DFT results

orthorhombic TiSiO4 (titanium orthosilicate) in #65, [100] axis strained uniaxially by -2.25% by GGA-PBE (remark: doubtful) => mean clamped-ion dielectric constant 5.719
tetragonal Ga2AlPAs2 in #119, +3% biaxial strain parallel to (001) by GGA-PBE (remark: doubtful) => mean clamped-ion dielectric constant 12.45, directionally averaged long-wavelength refractive index 3.529
tetragonal LiInO2 (lithium indium oxide) in #129, under biaxial strain of +1.5% in the (001) plane, other dimensions fixed by PBE+D3(BJ) (remark: doubtful) => mean clamped-ion dielectric constant 4.643
cubic K2TaBiO6 in #225 by LDA (remark: doubtful) => mean clamped-ion dielectric constant 5.667, directionally averaged long-wavelength refractive index 2.381
tetragonal Al3As2Sb in #119 by GGA-PBEsol (remark: doubtful) => mean clamped-ion dielectric constant 10.72
RbO3Cl in R3m, +1.6% uniaxial strain along [1-100] by PBE+D3(BJ) => mean clamped-ion dielectric constant 2.302, directionally averaged long-wavelength refractive index 1.517 [observed: unstrained RbO3Cl (R3m): refractive index = 1.484 (at 589 nm, along c)]
zinc-blende cadmium sulfide in #216 by GGA-PBE (remark: doubtful) => mean clamped-ion dielectric constant 6.295, directionally averaged long-wavelength refractive index 2.509 [observed: electronic permittivity = 5.27 (zincblende), refractive index = 2.5 (hawleyite, at 589 nm)]
trigonal In3ScAl2N6 in #157 by AM05 (remark: doubtful) => mean clamped-ion dielectric constant 6.512, directionally averaged long-wavelength refractive index 2.552
CsBa2AsBr2 in P-6m2, -0.75% biaxial strain in the (0001) plane by GGA-PBE (remark: doubtful) => mean clamped-ion dielectric constant 4.809
monoclinic Al4P2AsSb in #8 by GGA-PBEsol (remark: doubtful) => mean clamped-ion dielectric constant 9.652, directionally averaged long-wavelength refractive index 3.107
cubic strontium hafnate in #221, [110] axis strained uniaxially by -0.8% by GGA-PBE => mean clamped-ion dielectric constant 4.362, directionally averaged long-wavelength refractive index 2.088
Li3TaO4 in Pmn21 by PBEsol+D3(BJ) => mean clamped-ion dielectric constant 3.188, directionally averaged long-wavelength refractive index 1.785
tetragonal ordered Mg0.25Zn0.75O in #121, +1.5% biaxial strain parallel to (001) by GGA-PBE (remark: doubtful) => mean clamped-ion dielectric constant 4.364, directionally averaged long-wavelength refractive index 2.089
CuAu-ordered Ga0.5Al0.5As in #115 by LDA (remark: doubtful) => mean clamped-ion dielectric constant 11.47
tetragonal TiGeO4 in #113, constrained to the SnGeO4 lattice by GGA-PBE (remark: doubtful) => mean clamped-ion dielectric constant 6.761, directionally averaged long-wavelength refractive index 2.600
WMoSe4 in Pmma, +0.5% biaxial strain in the (001) plane by PBE+D3(BJ) (remark: doubtful) => mean clamped-ion dielectric constant 13.54, directionally averaged long-wavelength refractive index 3.679
trigonal YAlN2 in #156 by PBE+D2 => mean clamped-ion dielectric constant 6.118, directionally averaged long-wavelength refractive index 2.474, optical anisotropy Δn (n_e − n_o) -0.137
anatase (titanium dioxide), +3% biaxial strain parallel to (001) by GGA-PBEsol => mean clamped-ion dielectric constant 6.810, directionally averaged long-wavelength refractive index 2.610, optical anisotropy Δn (n_e − n_o) -0.079 [observed: unstrained TiO2 (anatase, I41/amd): electronic permittivity = 6.25 (single crystal, from square of refractive index), refractive index = 2.55 (in air), size of the birefringence = 0.073 (at 589 nm)]
triclinic TeSe5 in #1, [001] axis strained uniaxially by -1% by GGA-PBEsol (remark: doubtful) => mean clamped-ion dielectric constant 31.41, directionally averaged long-wavelength refractive index 5.604
tetragonal TiF4 (titanium tetrafluoride) in #139 by PBE+D3(BJ) => mean clamped-ion dielectric constant 2.856, directionally averaged long-wavelength refractive index 1.690, optical anisotropy Δn (n_e − n_o) 0.022
In3GaS4 in Pm by PBE+D3(BJ) (remark: doubtful) => mean clamped-ion dielectric constant 7.026, directionally averaged long-wavelength refractive index 2.651
ZnBe2N2 in P-3m1 by LDA => mean clamped-ion dielectric constant 5.997, directionally averaged long-wavelength refractive index 2.449, optical anisotropy Δn (n_e − n_o) 0.246
zinc-blende ZnSe in F-43m by GGA-PBE (remark: doubtful) => mean clamped-ion dielectric constant 7.430, directionally averaged long-wavelength refractive index 2.726 [observed: electronic permittivity = 5.9, refractive index = 2.42 (infrared)]
tetragonal PbSiC2 in #115 by GGA-PBE (remark: doubtful) => mean clamped-ion dielectric constant 11.64